Calculated properties

* rhombohedral GeSe: r2SCAN+rVV10 energy of formation -0.18 eV per atom [measured: GeSe (Pnma): formation enthalpy -50.3 kJ/mol (298.15 K)]
* CuBS2 (space group Pca21, orthorhombic): DFT (r2SCAN) energy of formation -0.44 eV per atom
* CaF2 (space group Fm-3m): r2SCAN+rVV10 energy of formation -4.29 eV per atom [measured: formation enthalpy -1220 kJ/mol (298 K)]
* Cs2Cd3S4 (space group Pnma): r2SCAN+rVV10 energy of formation -1.07 eV per atom
* Re2O7 (space group P21/m, monoclinic): DFT (r2SCAN) energy of formation -1.60 eV per atom [measured: Re2O7 (P212121): formation enthalpy -1240 kJ/mol, or -1.428 eV per atom]
* Bi2ZnTe2S2 (space group R-3m, rhombohedral): r2SCAN+rVV10 energy of formation -0.44 eV per atom
* NaCu6Rh9O18 (space group P31m, trigonal): DFT (r2SCAN) energy of formation -0.87 eV per atom
* FeVO4 (space group P-1, triclinic): r2SCANh energy of formation -2.22 eV per atom
* jeppeite (K2Ti6O13): DFT (r2SCAN) energy of formation -3.20 eV per atom
* AlSbO3 (space group R-3, rhombohedral): vdW-DF3-opt2 energy of formation -2.34 eV per atom
* LaIrO3 (space group Pnma, orthorhombic): r2SCANh energy of formation -2.28 eV per atom
* MgHfO3 (space group P63cm, hexagonal): DFT (r2SCAN) energy of formation -3.49 eV per atom